Sc$_{3}$Pd$_{2}$Ni in P4/mmm, tetragonal by r²SCAN+rVV10 => atomic volume 16.9 Å3/atom
ordered InTe$_{0.5}$Se$_{0.5}$ in Cm, monoclinic, uniaxially strained by +3% along [010] by MACE-MPA-0+D3(BJ) (machine-learned potential) (remark: doubtful: it relaxed to a cell whose proportions differ from the given one's by over 8%) => atomic volume 29.3 Å3/atom
ZrRuFeSn in F-43m, cubic, uniaxially strained by +1.6% along [110] by r²SCAN => atomic volume 16.0 Å3/atom
Cd$_{5}$Zn in P-6m2, hexagonal by HSE06 => atomic volume 21.0 Å3/atom
NbS in P-6m2, hexagonal, (10-10)-plane biaxial strain: -2% by r²SCAN => atomic volume 15.3 Å3/atom; vs observed: unstrained NbS (P-6m2): volume 15.55 Å³/atom (diffraction)
Pb4SSeTe2 in Pmm2 by HSE06 => atomic volume 31.3 Å3/atom
Sc$_{2}$PBi in P6$_{3}$/mmc, hexagonal, under 2 GPa by r²SCAN => atomic volume 22.1 Å3/atom
TiZn$_{3}$ in P4/mmm, tetragonal by HSEsol+SOC => atomic volume 14.5 Å3/atom; vs observed: TiZn3 (Pm-3m): volume 15.20 Å³/atom (diffraction)
LiAs3O8 in C2/m by PBEsol (remark: doubtful: two programs disagree under PBEsol) => atomic volume 12.2 Å3/atom
ordered In$_{0.5}$Ga$_{0.5}$P$_{0.5}$Sb$_{0.5}$ in P3m1, trigonal by WC => atomic volume 26.9 Å3/atom
Ge5Sn in Imm2 by PET-OMat-S (machine-learned potential) => atomic volume 25.9 Å3/atom
BaMgAl$_{3}$ in I-4m2, tetragonal, uniaxially strained by +2% along [100] by MS-PBEl => atomic volume 25.7 Å3/atom
Zr4TiNb3Ge4 in I-42m by r²SCAN => atomic volume 18.5 Å3/atom
Rb2Li2CaZnSe4 in C222 by PBEsol => atomic volume 26.8 Å3/atom
BaSrPdGa in R3m, rhombohedral, under 4 GPa by PET-OMAD-S (machine-learned potential) => atomic volume 29.4 Å3/atom
orthorhombic SiSe$_{2}$ by r²SCAN+rVV10 => atomic volume 27.9 Å3/atom; vs observed: volume 28.28 Å³/atom (diffraction)
FeNi$_{3}$Al$_{4}$ in P4/mmm, tetragonal, (100)-plane biaxial strain: -1.2% by EAM (force field) => atomic volume 13.4 Å3/atom
Zn$_{2}$GaPN$_{4}$ in I-4, tetragonal by HSE06 => atomic volume 10.6 Å3/atom
RuN$_{2}$ in Pnnm, orthorhombic by r²SCAN-L => atomic volume 9.1 Å3/atom
Ti$_{3}$Co$_{2}$Cu in P4/mmm, tetragonal, (001)-plane biaxial strain: +1.5% by PBEsol => atomic volume 13.2 Å3/atom
ordered HfBr$_{2.5}$Cl$_{0.5}$ in Amm2, orthorhombic by r²SCAN+D3(BJ) => atomic volume 30.1 Å3/atom
Cd$_{2}$OS in P3m1, trigonal, under 1 GPa by r²SCANh => atomic volume 20.1 Å3/atom
ordered AuIn$_{0.5}$Al$_{0.5}$Se$_{2}$ in I-4, tetragonal by PBEsol => atomic volume 25.4 Å3/atom
YPd$_{5}$Te in P4/mmm, tetragonal by LDA => atomic volume 17.4 Å3/atom
BeMg$_{3}$Se$_{4}$ in I-42m, tetragonal by SCAN0 => atomic volume 23.3 Å3/atom
ZrAl3-type Pd3In in I4/mmm, +2% uniaxial strain along [001] by r²SCAN+SOC => atomic volume 16.0 Å3/atom
Ga$_{2}$Sb$_{4}$N$_{3}$As$_{3}$ in Pmm2, orthorhombic by PET-OMAD-S (machine-learned potential) => atomic volume 19.7 Å3/atom
KSe$_{8}$ in I-4m2, tetragonal by HSE06 => atomic volume 37.2 Å3/atom
KS in P6$_{3}$/mmc, hexagonal by r²SCAN => atomic volume 30.1 Å3/atom
Sc$_{2}$O$_{3}$ in R-3, rhombohedral by PET-OMat-S (machine-learned potential) => atomic volume 12.6 Å3/atom; vs observed: Sc2O3 (Ia-3): volume 11.96 Å³/atom (diffraction)
MgSnSe2 in R-3m, at 2 GPa by r²SCAN => atomic volume 23.3 Å3/atom
TiZn$_{2}$Sb in I-4m2, tetragonal by r²SCAN => atomic volume 16.9 Å3/atom